[r²SCAN] MgMoB4 (P6/mmm): volume = 9.0 Å³ per atom
[Boltzmann equation in PET-MAD, on a structure that the potential relaxed and DFT didn't] marcasite FeTe2, temperature: 300: mean lattice thermal conductivity at 300 K by the Boltzmann equation in a learned potential = 16.48 W/(m K), lattice thermal conductivity in its best direction at 300 K by the Boltzmann equation in a learned potential = 17.11 W/(m K), lattice thermal conductivity in its worst direction at 300 K by the Boltzmann equation in a learned potential = 16.03 W/(m K), ratio of the best direction's lattice thermal conductivity to the worst's at 300 K by the Boltzmann equation in a learned potential = 1.07, mean lattice thermal conductivity with one isotope of each element at 300 K by the Boltzmann equation in a learned potential = 17.57 W/(m K), mean width of the phonons, as a share of their frequency, at 300 K by the Boltzmann equation in a learned potential = 0.5 % [experimental value: thermal conductivity 3.36 W/(m K) (polycrystal, 300 K, measured total)]
[G0W0 from r2SCAN (with r2SCAN's spin-orbit coupling added)] LaSnI5 (Cmcm): calculated least direct gap by G0W0 with spin-orbit coupling = 2.11 eV, calculated excess of the least direct gap over the band gap by G0W0 with spin-orbit coupling = 0.70 eV
[r2SCAN, from the optical spectrum] Y3Ag4Si4 (Immm): plasma energy of the free electrons = 2.95 eV
[r2SCAN+rVV10] Na5MgSnSb (R3m): density = 3.18 g/cm³, energy above competing phases = 29 meV/atom, cohesive energy = 2.11 eV/atom
[GW (G0W0 from r2SCAN)] RbGa3 (I-4m2), start: r²SCAN: calculated band gap = 0.53 eV
[a learned potential, which relaxed it where DFT didn't] LuNiGa6 (P4/mmm): volume, as a learned potential alone relaxes it = 17.08 Å³ per atom, formation energy, as a learned potential alone relaxes it = -0.356 eV per atom, energy above rivals, as a learned potential alone relaxes it = 73 meV per atom
[r²SCAN] MgSn(BO3)2 (R-3): electronic permittivity by r2SCAN = 3.17
[optB86b-vdW] MgHgBr4 (R-3m): energy of formation = -0.97 eV per atom
[HSE06] HfBeAs2 (P3m1): calculated band gap = 0.00 eV
[r2SCAN+rVV10] MgAl2Te4 (I-42m): lowest optical vibration at Γ = 64 cm⁻¹, highest vibration at Γ, with the longitudinal shift = 372 cm⁻¹
[r2SCAN+rVV10] SrZnOS (P6_3mc): energy of formation = -2.03 eV per atom
[PBEsol] BaTi2Se4 (P2/m) (remark: the magnetic order is undecided): net moment = 0.07 μB per atom
[r2SCAN+rVV10] Ca2IBrF2 (P4mm): change of the mean refractive index with pressure = 28.84 10⁻³ per GPa, largest stress-optic coefficient = 15.3 per TPa, largest acousto-optic figure of merit for longitudinal sound = 54.95 10⁻¹⁵ s³/kg, largest Brillouin figure n⁷p²/ρv = 300.6 10⁻⁹ m² s/kg
[PBEsol] Pd3In4 (P4/mmm): resistivity at 300 K = 12.7 μΩ cm
[r²SCAN] Nd6Ti8O25 (Cmc2_1): volume = 12.4 Å³ per atom